DFT results

formula  symmetry  case  experiment  functional  result
CuPt-ordered In$_{0.5}$Ga$_{0.5}$Sb  R3m  -  -  DFT (PBEsol)  lattice parameter a 4.468 Å; cell parameter along the c axis 21.94 Å; density 5.623 g/cc; ⟨d$_{NN}$⟩ 2.695 Å; shortest interatomic distance 2.647 Å
alpha-aluminium  -  -  a = 4.049 Å (fcc, powder XRD)  DFT (PBE)  lattice parameter a 4.042 Å
Au$_{2}$CuSn$_{3}$  P6$_{3}$/mmc  $\mathrm{Ga_{Au}}$ center, 8.33% Ga-doped  -  DFT (PBEsol)  lattice parameter a 4.283 Å; cell parameter along the c axis 15.96 Å; average bond length at the dopant site (8 nearest neighbors) 2.808 Å; relative variation of the volume per atom 0.259 %
NaZnH$_{3}$  Pm$\bar{3}$m  -  -  DFT (PBEsol)  lattice parameter a 3.635 Å
Pt2Ga3  P-3m1  -  a = 4.22, c = 5.17 Å (D5_13)  DFT (PBEsol)  lattice parameter a 4.251 Å; cell parameter along the c axis 5.223 Å
ZrSnS$_{2}$Se$_{2}$  -  freestanding sheet  -  DFT (PBEsol)  lattice parameter a 3.687 Å; lattice constant b 6.544 Å; ⟨d$_{NN}$⟩ 2.606 Å; distance between the outermost atomic planes 3.231 Å; average distance from Se to its 3 nearest neighbors 2.693 Å
Sn3SeTe2  P-3m1  -  -  DFT (PBEsol)  lattice parameter a 4.361 Å; cell parameter along the c axis 10.68 Å
MgCd2Zn2Te5  Imm2  As substituting for Te (site 5 of 5), 10% As  -  DFT (PBEsol)  lattice parameter a 4.390 Å; lattice constant b 4.374 Å; cell parameter along the c axis 31.93 Å; average bond length at the dopant site (4 nearest neighbors) 2.507 Å; relative variation of the volume per atom -2.520 %